Calculated properties

chalcopyrite ZnGeSb2 by the study of doping limits (r2SCAN+rVV10, against HSE06's band edges) → n-type doping limit below the conduction-band bottom 0.21 eV, p-type doping limit above the valence-band top -0.48 eV
Sr5Si2P6 (space group Pbam, no. 55) by DFT-HSE06 → theoretical band gap 0.87 eV
PbTi2O6 (space group Pbcn) by DFT-HSE06 → formation energy -2.36 eV/atom
HfY2N3 (space group Immm, no. 71), interstitial Pd (Pd_i) by DFT-r2SCAN → volume that one added Pd atom takes up 27.1 Å³, change of the cell's net moment with one Pd atom added 0.00 μB
BiBa3SbO8 (space group R3m, no. 160), ISPIN = 1 by r2SCANh → theoretical least direct gap 3.13 eV, density 6.19 g/cm³
MnMo3B4(102) (space group Pm, no. 6) by DFT-r2SCAN → surface energy 2.84 J/m2
AlGa2AsTe2Se (space group Cm, no. 8) by r2SCAN+rVV10 → formation energy -0.53 eV/atom
Na2MoO4 (space group Fd-3m), neutral O vacancy, O-rich by DFT-HSE06 → formation energy 4.91 eV
Hf6CN2(3-1-21) (space group P-31m, no. 162) by DFT-r2SCAN → work function 3.50 eV
Al2CuAsSe2 (space group I-4m2, no. 119) by the study of doping limits (r2SCAN, against HSE06's band edges) → n-type doping limit below the conduction-band bottom 0.76 eV, p-type doping limit above the valence-band top 0.13 eV, lower doping limit 0.13 eV
Zn2GeSe4 (space group I-4) by r2SCAN+rVV10 → binding energy of a hydrogen-like donor 22.8 meV, orbital radius of a hydrogen-like donor 30.9 Å, static permittivity that screens a point charge 10.2
Ti6Ge5(010) (space group Ibam, no. 72) by DFT-r2SCAN (remark: on (010), with the saddle 0.27 eV below the gas) → barrier to splitting gaseous H2 in r2SCAN 0 eV
Cu2SiO4 (space group I41/amd) by DFT-r2SCAN → density 4.94 g/cm³, energy above competing phases 76 meV/atom, cohesive energy 5.06 eV/atom
TbSnGe (space group Cmcm), (131) surface by r2SCAN+rVV10 → work function 4.01 eV
CaLa4Si3O13 (space group P63) by the study of doping limits (r2SCAN, against HSE06's band edges) → n-type doping limit below the conduction-band bottom 1.21 eV
Ir3Mg2Si (space group R-3m, no. 166) by DFT-r2SCAN → formation energy -0.53 eV/atom
W4Gd2O15 (space group P21/c, no. 14), interstitial Si (Si_i) by DFT-r2SCAN (remark: with the framework broken) → binding energy of one added Si atom -1.15 eV
Zn4Te3S (space group Pmm2) by DFT-HSE06 → theoretical least direct gap 1.93 eV
BaPbI4 (space group C2/m) by r2SCAN+rVV10 → density 5.04 g/cm³, energy above competing phases 61 meV/atom, cohesive energy 3.21 eV/atom
Ti2Sr5N6(001) (space group P-1, no. 2) by DFT-r2SCAN → ionization potential 2.06 eV
Bi2Pd3Sr(100) (space group C2/m, no. 12) by DFT-r2SCAN → surface energy 0.59 J/m2
ordered RhIn0.5Ga0.5 (space group P4/mmm, no. 123) by DFT-r2SCAN → volume 15.0 Å³/atom
Sn4SeS3 (space group Pm) by r2SCAN+rVV10 → volume 25.3 Å³/atom
ZrGeO4 (space group I41/amd, no. 141) by DFT-HSE06 → volume 11.7 Å³/atom [measured: ZrGeO4 (I41/a): volume 10.41 Å³/atom (diffraction)]